{"compound": "CsKHfO3", "space_group": "Pnma", "method": "r²SCAN", "calculated smallest valence-to-conduction band separation at the same k-point [eV]": 4.32}
{"compound": "CdAl2GeN4", "space_group": "Pmn2_1", "method": "HSE", "calculated smallest valence-to-conduction band separation at the same k-point [eV]": 3.53, "calculated band gap with SOC [eV]": 3.41}
{"compound": "AcZrNbO6", "space_group": "Pna21", "method": "PBE0", "calculated smallest valence-to-conduction band separation at the same k-point [eV]": 5.74, "calculated band gap with SOC [eV]": 5.69, "D_calc [g/cm³]": 6.74, "E_hull (compound itself excluded from the hull) [meV/atom]": 28}
{"compound": "RbMoBr4", "space_group": "P21/c", "method": "HSE", "calculated smallest valence-to-conduction band separation at the same k-point [eV]": 3.44}
{"compound": "ScAlF6", "space_group": "R-3", "method": "HSE", "calculated smallest valence-to-conduction band separation at the same k-point [eV]": 9.41}
{"compound": "Zn4B6O12Se", "space_group": "I-43m", "lab value": "band gap = 4.42 eV (optical)", "method": "HSE", "calculated smallest valence-to-conduction band separation at the same k-point [eV]": 6.14, "calculated band gap with SOC [eV]": 6.08, "D_calc [g/cm³]": 4.38, "E_hull (compound itself excluded from the hull) [meV/atom]": -12}
{"compound": "CaPbTi2O6", "space_group": "Pmn21", "method": "r²SCANh", "calculated smallest valence-to-conduction band separation at the same k-point [eV]": 2.95, "calculated band gap with SOC [eV]": 2.82, "D_calc [g/cm³]": 6.23, "E_hull (compound itself excluded from the hull) [meV/atom]": 36}
{"compound": "KCuO", "space_group": "Cmcm", "method": "HSE", "calculated smallest valence-to-conduction band separation at the same k-point [eV]": 2.40}
{"compound": "NaCu2ScB2S6", "space_group": "P-3", "method": "HSEsol", "calculated smallest valence-to-conduction band separation at the same k-point [eV]": 2.72, "D_calc [g/cm³]": 2.96, "E_hull (compound itself excluded from the hull) [meV/atom]": 87}
{"compound": "ZrPtGe", "space_group": "F-43m", "method": "HSE", "calculated smallest valence-to-conduction band separation at the same k-point [eV]": 2.47}
{"compound": "Li3GeSb3Te7", "space_group": "R3m", "method": "HSE", "calculated smallest valence-to-conduction band separation at the same k-point [eV]": 1.16}
{"compound": "Ga2SnSe3", "space_group": "P6_3mc", "method": "HSE", "calculated smallest valence-to-conduction band separation at the same k-point [eV]": 1.57, "calculated band gap with SOC [eV]": 1.38}